DFT results

CaAcRhZn [No. 38]; r²SCAN; spectral width of the indefinite-permittivity range 0.00 eV; mean interband ε″ (800–2500 nm) 37
Cr₃Fe₂Si₂ [No. 160]; r²SCAN; interband contribution to ε2 at 3 eV 23; interband contribution to ε2 at 5 eV 9.9
HfV2MoO6 [R3]; r2SCAN+U; density-of-states mass of conduction electrons 31 m_0; Nc at 300 K 4.4e+21 per cm³; gap to the next-higher conduction band in the same spin channel 1.21 eV; valence-band hole effective mass 26 m_0; valence band DOS mass 23 m_0; effective density of states in the valence band at 300 K 2.8e+21 per cm³
B3 BeTe; r²SCAN; elastic stiffness constant C11 101 GPa; elastic stiffness constant C12 38.3 GPa; elastic stiffness constant C44 52.3 GPa; vs measured: BeTe (F-43m): C11 89 GPa (film, Raman frequencies of folded acoustic phonons)
CaFeO3 [Imma]; r2SCAN+U; spectral width of the indefinite-permittivity range 0.00 eV; mean interband ε″ (800–2500 nm) 6.0
Ba₂TiS₄ [No. 11]; r2SCAN+rVV10; average atomic basin volume of barium from Bader analysis 26.9 Å³; average atomic basin volume of titanium from Bader analysis 9.9 Å³; average atomic basin volume of sulfur from Bader analysis 32.7 Å³
Sr₅YZn₆ [No. 65]; r²SCAN; real dielectric function ε1(633 nm) -3.3; Im(ε) at 633 nm 12
Na₂Np₂VS₆ [No. 12]; r²SCAN; energy above hull (E_hull) 50 meV/atom; cohesive energy per atom 4.71 eV/atom; volumetric mass density 4.89 g/cm^3; SOC-corrected formation energy -1.682 eV/atom
Pd₇Pt₂In₃ [No. 69]; r²SCAN; average atomic basin volume of palladium from Bader analysis 16.1 Å³; average atomic basin volume of platinum from Bader analysis 18.5 Å³; average atomic basin volume of indium from Bader analysis 14.4 Å³
C₁₇H₁₆O₅ [No. 2]; r2SCAN+rVV10; shortest C–H bond length 1.08 Å; shortest C–O bond length 1.22 Å; closest C–C contact distance 1.35 Å
YbO(OH) [No. 62]; r²SCAN; net spin moment 0.25 μB/atom
Pd₅CuZn₂ [No. 55]; r²SCAN; electric field gradient Vzz at Cu 0.33 ×10²¹ V/m²; asymmetry parameter of the electric field gradient at Cu 0.48; absolute value of the nuclear quadrupole coupling constant of copper 1.77 MHz; highest zero-field quadrupole resonance frequency of the Cu nuclei 0.917 MHz; electric field gradient Vzz at Zn 1.13 ×10²¹ V/m²; asymmetry parameter of the electric field gradient at Zn 0.02